Calculated properties

DFT-PBEsol gives K₂NiPbO₄ (P2/m) (spins alternating (010) planes) a volume of 13.8 Å3/atom. Stillinger-Weber (force field) gives ordered HgS₀.₅Te₀.₅ (Pmc2₁) a volume of 29.1 Å3/atom. TM predicts that Pb₂TiO₄ (I4/mmm) (at 9 GPa) has a volume of 13.3 Å3/atom. DFT-r2SCAN gives Sr₃HfFe₂O₉ (P4/mmm) a volume of 12.2 Å3/atom. PET-MAD-S 1.6+D3(BJ) (machine-learned potential) gives C12H10Cl2ZnN2O4 (P-1) (+3% uniaxial strain along [100]) a volume of 10.5 Å3/atom. rev-vdW-DF2 gives Ti₂VMoTe₈ (Pmm2) a volume of 26.1 Å3/atom. MACE-MPA-0 (machine-learned potential) gives Pb4Bi2O (I4/mmm) a volume of 30.0 Å3/atom. DFT (LDA) predicts that carbon dioxide (C2/c) (at 6 GPa) has a volume of 10.4 Å3/atom. In the lab, CO2 (Pa-3) at ambient pressure shows a volume of 14.82 Å³/atom (150 K, diffraction). DFT-r2SCAN gives HfVSi (P4/nmm) a volume of 15.8 Å3/atom. MEAM (force field) predicts that NiPt (Pmma) has a volume of 13.0 Å3/atom. rev-vdW-DF2 gives AsS2 (P63/mmc) a volume of 19.2 Å3/atom. PET-OMat-S (machine-learned potential) predicts that Au2CdSiS4 (Pmn21) has a volume of 24.4 Å3/atom.